Computed values

PBEsol gives BaEu4Cd (space group P4/mmm) a magnetic moment of 5.0 μB per atom.
r2SCAN+D3(BJ) gives Bi3SbTe6 (space group Cm) a volume of 35 Å³ per atom.
r2SCAN+SOC predicts that YCuP (space group P-62m) has a volume of 17 Å³ per atom.
LDA gives KNa2H3 (space group Immm) a volume of 16 Å³ per atom.
PBEsol gives IrIn6 (space group P4/mmm) (biaxially strained by -3% in the (110) plane) a density of states within about 0.2 eV of the Fermi level of 0.434 states/eV per atom and a mean in-plane stress, positive in tension of -2.240 GPa.
LDA predicts that NiAg3 (space group Pm-3m) has a formation energy of 0.2 eV per atom.
PBEsol predicts that Ta2WCO2 (space group Amm2) has a volume of 11 Å³ per atom.
PBEsol gives Cu2GeS3 (space group Imm2) a density of states within about 0.2 eV of the Fermi level of 0.097 states/eV per atom.
OFR2 predicts that Zr2IClBr4 (space group Pm) (remark: doubtful: it includes the strain energy of another functional's geometry) has a formation energy of -1.7 eV per atom.
PBEsol predicts that Sn9Si (space group I-4) has a density of states within about 0.4 eV of the Fermi level of 0.073 states/eV per atom, a shear modulus (Hill average) of 24.35 GPa, a Young's modulus (Hill average) of 61.86 GPa, an elastic constant C11 of 72.77 GPa, an elastic constant C12 of 28.44 GPa and an elastic constant C13 of 33.25 GPa.
WC gives Al2BAs3 (space group I-4m2) a calculated band gap of 0.7 eV.
PET-OMat-S (machine-learned potential) gives Ca6NiPd2In3 (space group Cmmm) (remark: doubtful: it relaxed to a cell whose proportions differ from the given one's by over 8%) a shear modulus (Hill average) of 18.39 GPa, a Young's modulus (Hill average) of 47.98 GPa, a highest zone-centre vibration of the computed cell of 211.1 cm⁻¹, an energy of mixing from Ca2PdIn and Ca2NiIn in the P4/mmm structure of 5.023 meV/atom, a Poisson's ratio (Hill average) of 0.305 and a longitudinal speed of sound in a polycrystal of 3.717 km/s.
r2SCAN+rVV10 predicts that W2TiSiC4 (space group P3m1) (biaxially strained by +2% in the (0001) plane) has a density of states within about 0.2 eV of the Fermi level of 0.479 states/eV per atom.
r²SCAN gives Ga5PAs4 (space group R3m) a calculated smallest direct gap of 1.150 eV. In experiments on Ga5PAs4 (alloy, F-43m), the band gap is 1.62 eV (300 K).
PBEsol predicts that W2Ti (space group Cmmm) has an electron-phonon coupling constant λ of 0.605 and an electrons' mean free path at 300 K of 5.014 nm.
HLE17 predicts that BaSrBiTaO6 (space group Cm) has a hole mass (harmonic mean over directions) of 0.553 m_e.
PBEsol+DMFT gives Ti2NiAg (space group P4/mmm) a calculated band gap of 0.0 eV.
rVV10 gives Li2TiI6 (space group R-3) a formation energy of -1.3 eV per atom.
HSE12 predicts that Ba2SnO4 (space group Pbam) (same cell size and shape as Ba2PtO4) (remark: without LO-TO splitting) has a highest zone-center phonon of 620 cm⁻¹.
HSE06 gives InB2AsSb2 (space group P3m1) a density of states within about 0.2 eV of the Fermi level of 0.226 states/eV per atom, an elastic constant C11 of 143.2 GPa, an elastic constant C12 of 41.00 GPa, an elastic constant C13 of 8.57 GPa, an elastic constant C33 of 39.23 GPa and an elastic constant C44 of -2.10 GPa.
PET-OMat-S (machine-learned potential) gives InAuNiSn (space group P3m1) (biaxially strained by +0.75% in the (11-20) plane) a volume of 20 Å³ per atom.
r2SCAN+SOC predicts that KMgCuSe2 (space group P2/c) (under 2 GPa pressure) has a calculated smallest direct gap of 2.313 eV.
PET-OMat-S (machine-learned potential) predicts that ScCoIr2B2 (space group Cccm) has a lowest optical phonon at the zone centre (negative if imaginary) of 40.75 cm⁻¹.
OFR2 gives Mg5In (space group P-62m) a density of states within about 0.2 eV of the Fermi level of 0.467 states/eV per atom.
PBEsol gives WRu3Al2 (space group P4/mmm) ((100) in-plane biaxial strain of +2%, no out-of-plane cell relaxation) a density of states within about 0.2 eV of the Fermi level of 0.562 states/eV per atom and a mean in-plane stress, positive in tension of 10.17 GPa.
PET-OMat-S (machine-learned potential) predicts that FeP2 (space group Immm) has a highest zone-centre vibration of the computed cell of 393.6 cm⁻¹.
ωB97X predicts that GeSi3 (space group P3m1) (biaxially strained by -1.2% in the (0001) plane) has a calculated band gap of 5.2 eV.
PET-OMat-S (machine-learned potential) gives HfTi4Mn (space group P-1) a highest zone-centre vibration of the computed cell of 281.7 cm⁻¹.
r²SCAN predicts that Mg2La2Li2Si3Ge (space group C2) has a lowest optical phonon at the zone centre (negative if imaginary) of 82.25 cm⁻¹.
PBEsol predicts that Na2Li2ZrO4 (space group C2/m) has a formation energy of -2.3 eV per atom.
PBEsol predicts that Mn2FeAl (space group P4/mmm) (same cell size and shape as Mn2FeGa) has a lowest optical phonon at the zone centre (negative if imaginary) of 175.5 cm⁻¹.
WC gives Ti3Mo (space group Amm2) a density of states within about 0.2 eV of the Fermi level of 1.389 states/eV per atom and a mean Fermi velocity of 2.437 10⁵ m/s.